First-principles data

Sn2Ge2Se3Te (Pm), +1.5% biaxial strain parallel to (001), zero out-of-plane strain / rev-vdW-DF2 / mean nearest-neighbor separation: 2.691 Å / minimum first-shell coordination distance d_min of Ge: 2.587 Å / first-shell Ge bond distance (max.): 2.828 Å
Ruddlesden-Popper Sr2MoO4 / GGA-PBEsol / atomic volume: 13.7 Å³/atom
Zn4HgS5 (I-4m2) / MACE-MPA-0 (machine-learned potential) (remark: without LO-TO splitting) / highest-frequency Γ mode without LO–TO splitting: 300 cm^-1
Cu2InSn (P4/mmm) / PET-OMat-S (machine-learned potential) (remark: doubtful: it relaxed to a cell whose proportions differ from the given one's by over 8%) / atomic volume: 18.3 Å³/atom
HfTaC2 (P4/mmm) / GGA-PBEsol / second-order elastic constant C13: 108.6 GPa / second-order elastic constant C33: 702.2 GPa / second-order elastic constant C44: 191.3 GPa
AuInO2 (R-3m) / LDA / lowest Γ-point phonon frequency excluding acoustic modes (imaginary reported as negative): 93.45 cm^-1
NbV (Cmmm), biaxially strained by +1.2% in the (010) plane / LAK / DOS within ~0.2 eV of EF: 1.607 states/eV per atom / mean carrier speed at the Fermi energy: 3.858 10⁵ m/s / E_strain: 3.643 meV atom⁻¹ / mean in-plane stress σ∥ (positive = tensile): 2.667 GPa
ordered In0.5Al0.5P (P3m1) / GW (G₀W₀@PBE) / theoretical VBM–CBM gap: 2.14 eV [observed: In0.5Al0.5P (alloy, F-43m): smallest direct gap 2.69 eV (film, 5 K)]
Ca2SbTaO6 (I4/m), at p = 4 GPa / HSE03 / theoretical minimum direct band gap: 2.306 eV
cubic PbTiO3 (Pm-3m), started as Pm-3m / r²SCAN / total-energy difference E − E_I4/m: 24.57 meV atom⁻¹
InGaAl2Sb4 (P1), ordering with P1 symmetry, 58% of pairs unlike / GGA-PBEsol / ρ_calc: 4.961 g cm⁻³ / mean nearest-neighbor separation: 2.677 Å / a: 7.632 Å / b: 8.820 Å / cell length c: 8.824 Å
NbP (P63/mmc), started as NiAs type / GGA-PBEsol / S-wave velocity of the polycrystalline material: 4.176 km s⁻¹ / Debye temperature (elastic): 554.0 K
PbSnS2 (Cm) / GGA-PBEsol / a: 21.39 Å / b: 4.117 Å / cell length c: 7.134 Å / ρ_calc: 6.561 g cm⁻³ / mean nearest-neighbor separation: 2.881 Å / lattice parameter β (conventional cell): 109.5 deg [observed: PbSnS2 (teallite, Pnma): density 6.5 g/cm³ (298 K, X-ray cell volume)]
R8 Si (R-3), -1% biaxial strain in the (0001) plane / GGA-PBEsol / atomic volume: 17.8 Å³/atom [observed: unstrained Si (Fd-3m): volume 20.02 Å³/atom (diffraction)]
iron (Fe) (I4/mmm), -0.8% strain applied along the [100] axis / LDA / DOS within ~0.4 eV of EF: 1.274 states/eV per atom / maximum spin magnetic moment on a single atom: 1.414 μ_B / E_strain: 0.803 meV atom⁻¹ / σ_uniaxial (tensile > 0): -4.738 GPa [observed: unstrained Fe (γ (fcc), Fm-3m): ordered moment 0.7 μB (for Fe, approximate, metastable γ-Fe at low temperature)]
Zn4SSeTe2 (Pm) / GGA-PBEsol / atomic volume: 24.3 Å³/atom